Calculated properties

r2SCAN+D3(BJ) gives C10H8N2S2 (P2_1/c, No. 14) (at 6 GPa) a volume of 8.4 Å³/atom. Experimentally, C10H8N2S2 (P21/c) at ambient pressure has a volume of 10.94 Å³/atom (153 K, diffraction). MEAM (force field) gives MnNi2 intermetallic (P2_1/m, No. 11) (+3% uniaxial strain along [100]) a volume of 11.6 Å³/atom. optB88-vdW predicts that In2Si2O7 (C2/m) (-1% uniaxial strain along [001]) has a theoretical minimum vertical band gap of 2.902 eV. MACE-MPA-0 (machine-learned potential) predicts that SrPbO3 (Imma) has a bulk modulus K of 107 GPa. HSE predicts that the magnesium lead tin selenide MgPb3Sn2Se6 (P3m1, No. 156) has a theoretical band gap of 0.32 eV. r²SCAN predicts that ZnCoSr2O2S2 (P3m1, No. 156) has a volume of 18.9 Å³/atom. vdW-DF-cx predicts that ScGa intermetallic (Pnma, No. 62) (on the lattice of ScSi) has a density of states within about 0.2 eV of the Fermi energy of 0.766 states/eV per atom. r²SCAN gives the beryllium mercury zinc selenide Be2HgZn2Se5 (R3m, No. 160) (+1.5% uniaxial strain along [11-20]) an average electron effective mass of 0.15 m₀. HSE06+D3 predicts that C20H16Br2 (P-1, No. 2) (+1.5% biaxial strain in the (001) plane, other dimensions held) has a theoretical band gap of 4.26 eV. PET-OMat-S (machine-learned potential) gives the hafnium vanadium oxide Hf3V2O10 (R-3m, No. 166) (remark: without LO-TO splitting) a maximum zone-center phonon frequency (no LO-TO splitting) of 622 1/cm. rVV10 gives C10H20MgO12 (P-1, No. 2) (at 0.5 GPa) a volume of 8.3 Å³/atom. Experimentally, C10H20MgO12 (P-1) at ambient pressure has a volume of 8.84 Å³/atom (296 K, diffraction). rev-vdW-DF2 gives Zr2HfS3Se3 (Cm, No. 8) (+1.6% biaxial strain in the (001) plane) a volume of 24.2 Å³/atom. r²SCAN predicts that Ta2Co2Al (P4/mbm) (+3% biaxial strain in the (001) plane) (remark: doubtful: the k-mesh, or the interpolation on it, may be too coarse) has a density of states within about 0.2 eV of the Fermi energy of 0.676 states/eV per atom. r2SCAN+SOC gives MgTaCo2 (Fm-3m) (on the lattice of MgTaRu2) a density of states within about 0.2 eV of the Fermi energy of 0.459 states/eV per atom, a highest spin magnetic moment among all atomic sites of 0.991 Bohr magnetons and a maximum on-site orbital magnetic moment (absolute value) of 0.039 Bohr magnetons. r²SCAN predicts that ScNb3C2P2 (P3m1) has a density of states within about 0.2 eV of the Fermi energy of 0.222 states/eV per atom. SevenNet-0 (machine-learned potential) predicts that Mg3AuAg2 intermetallic (P4/mmm, No. 123) has a C44 of 30.70 GPa and a Poisson's ratio (Hill) of 0.410.